Calculated properties

| compound | space group | case | method | remark | result | expt. |
|---|---|---|---|---|---|---|
| Pd1 S1 Se1 | P212121, No. 19 | - | the study of doping limits (r²SCAN+rVV10, against HSE06's band edges) | - | p-type Fermi level limit above E_v -1.35 eV; n-type doping limit (E_CBM − E_F) -0.09 eV | - |
| Ca1 Pd2 Sc1 | P4/mmm, No. 123 | - | phonons alone in PBEsol, at 300 K | - | electron mean free path λ (300 K) 13.2 nm | - |
| Ba1 Mg1 O5 Y2 | Immm, No. 71 | (013) facet | r2SCAN meta-GGA | - | surface energy γ 1.09 J/m² | - |
| LiAlMo2O8 (lithium aluminum molybdate) | P-1, No. 2 | - | HSE06 hybrid DFT | - | volume per atom 12.6 Å³/atom | volume 12.83 Å³/atom (diffraction) |
| tetragonal strontium tungsten oxide | - | - | AMSET without the carriers' screening of phonons (r²SCAN's bands fitted to HSE06's, with spin-orbit coupling) | - | AMSET-calculated electron mobility μ_e at 600 K 0.0 cm² V⁻¹ s⁻¹; AMSET-calculated power factor (PF) at 600 K, maximised over electron concentration 1.6 μW/(cm K²); n-type Seebeck coefficient S (10¹⁹ cm⁻³, 600 K, AMSET) -545 μV/K; maximum figure of merit zT under electron doping at 600 K using an assumed lattice thermal conductivity 0.09; electron drift mobility along the second-best axis at T = 600 K from AMSET 1 cm² V⁻¹ s⁻¹; intrinsic electron–polar-phonon scattering rate at 600 K 760.2 per ps | - |
| Hf2CSe MAX phase | - | - | r²SCAN+rVV10 | - | formation enthalpy -1.35 eV atom⁻¹ | - |
| Al2 Hf6 Ni1 | P-62m, No. 189 | - | r²SCAN, from the optical spectrum | - | free-carrier plasma frequency ω_p 3.86 eV | - |
| Mg2 Pt1 Si2 | C2/m, No. 12 | (10-1) facet | r2SCAN meta-GGA | - | work function 4.05 eV | - |
| La1 Sc3 Te6 | P21/m, No. 11 | - | r²SCAN+rVV10 | - | K_0 54 GPa | - |
| As2 Th1 Y1 | R-3m, No. 166 | - | r2SCAN meta-GGA | - | logarithmic moment ω_log of the Eliashberg spectral function at the r2SCAN level 15.6 meV; electron–phonon coupling constant times mean square phonon energy in r2SCAN 76 meV²; thermodynamic critical field μ₀H_c(T = 0 K) 0 mT | - |
| C4 F6 Hg1 | P-1, No. 2 | - | BSE on r²SCAN | - | C K-edge linear dichroism 20.50 Mb; Bethe-Salpeter exciton binding energy E_b of the first C 1s absorption peak 4.8 eV | - |
| Br4 Cu2 Zn1 | P-42m, No. 111 | - | HSE06 hybrid DFT | - | calculated direct band gap 2.77 eV; crystal density 4.62 g/cm3; energy above the lowest-energy combination of other phases 5 meV atom⁻¹ | - |
| Sr2RhO4 (distrontium rhodate) | I41/acd, No. 142 | - | Meep, on r²SCAN | - | contrast for dense lines and spaces on the mask 98.8 %; mask ΔBF between two pitches 6.6 nm | - |
| ScPdP | Pnma | - | r2SCAN meta-GGA | - | rigidity modulus 75 GPa; E 192 GPa | - |
| AgZn2GaO4 | I-42m | - | r²SCAN's bands fitted to HSE06's (with spin-orbit coupling) | - | E_g of the adopted band structure in HSE06 with spin-orbit interaction 1.59 eV | - |
| Y12Pd6Al | Im-3 | (111) surface | r2SCAN meta-GGA | - | surface energy γ 1.12 J/m² | - |
| kesterite Ag2ZnGeS4 | I-4 | - | HSE06+D3 | - | volume per atom 20.8 Å³/atom | - |
| Nb2Cr2C3 | C2/m | - | r2SCAN meta-GGA | - | formation enthalpy -0.36 eV atom⁻¹ | - |
| Ba2ThTiO6 | P4/mmm | - | r2SCAN meta-GGA | - | formation enthalpy -3.41 eV atom⁻¹ | - |
| Cd2 Sb1 Te1 | P-6m2, No. 187 | - | r²SCAN+rVV10 | - | K_0 56 GPa | - |
| Mg2 S3 Zn1 | Cmc21, No. 36 | - | r2SCAN meta-GGA | - | mean sound velocity (Debye average) 3.36 km/s; maximum sound velocity over all directions 6.23 km/s; minimum sound velocity over all directions 2.84 km/s; acoustic impedance Z (polycrystal) 16.2 MRayl; κ_min (Cahill, 300 K) 0.77 W/(m K) | - |
| Al2V2O7 | C2/c | - | r²SCAN+U | without scattering by spins | lattice thermal conductivity along the a axis at 300 K from the Boltzmann transport equation with r2SCAN+U 4.86 W/(m K); r2SCAN+U phonon thermal conductivity in the b direction at 300 K from the Boltzmann transport equation 5.02 W/(m K); phonon thermal conductivity in the c direction at 300 K from the BTE with r2SCAN+U force constants 4.58 W/(m K); largest principal value of the r2SCAN+U BTE lattice thermal conductivity tensor at 300 K 5.02 W/(m K); r2SCAN+U BTE mean phonon thermal conductivity at 300 K neglecting phonon-isotope scattering 4.77 W/(m K) | - |
| Ba2 Ir1 O6 Rb1 | P21/c, No. 14 | - | r²SCAN, with independent particles | - | extinction coefficient k of the film at 248 nm 0.02; real part of the film's complex refractive index at 248 nm 1.98 | - |
| orthorhombic ruthenium ditelluride | - | - | r2SCAN meta-GGA | - | rigidity modulus 76 GPa; E 186 GPa | - |
| Mg1 Se3 Zn2 | Imm2, No. 44 | - | derived from AMSET without the carriers' screening of phonons (r²SCAN's bands fitted to HSE06's, with spin-orbit coupling), and from the phonons' Boltzmann equation (r²SCAN+rVV10) | - | n-type zT_max at 900 K with κ_lat extrapolated from 300 K 0.106 | - |
| In6 Mo1 O12 | R-3, No. 148 | - | r2SCAN meta-GGA | - | a-axis lattice thermal conductivity at 300 K (r2SCAN, phonon BTE) 2.07 W/(m K); lattice thermal conductivity along the b axis at 300 K (BTE, r2SCAN) 2.07 W/(m K); r2SCAN BTE lattice thermal conductivity along c at 300 K 2.48 W/(m K); mean free path above which phonons carry half of the heat at 300 K (Boltzmann transport, r²SCAN) 12.9 nm; mean κ_lat at 300 K with no phonon–isotope scattering (r2SCAN phonon BTE) 2.21 W/(m K); 4-phonon to total scattering rate ratio for heat-carrying modes (phonon BTE, r2SCAN, 300 K) 11.0 % | - |
| Ti1 W1 | Cmmm, No. 65 | - | r2SCAN meta-GGA | - | volume per atom 16.0 Å³/atom | - |
| orthorhombic calcium hafnium oxide | - | - | r²SCAN with the gap of HSE06, with independent particles | - | extinction coefficient k of the film at 193 nm 0.10; real part of the film's complex refractive index at 193 nm 2.66 | - |
| Bi1 La3 O1 | Pm-3m, No. 221 | (221) facet | r²SCAN+rVV10 | - | surface energy γ 0.98 J/m² | - |
| Al2 Ca1 Ge2 O8 | P-1, No. 2 | - | HSE06 hybrid DFT | - | calculated energy band gap 5.85 eV | - |
| CuAu-ordered InGaSb2 | - | - | HSEsol | - | calculated energy band gap 0.43 eV | Ga0.5In0.5Sb (alloy, F-43m): band gap 0.34 eV |
| Ge4 Ni4 Sc3 | Immm, No. 71 | - | r2SCAN meta-GGA | - | formation enthalpy -0.77 eV atom⁻¹ | - |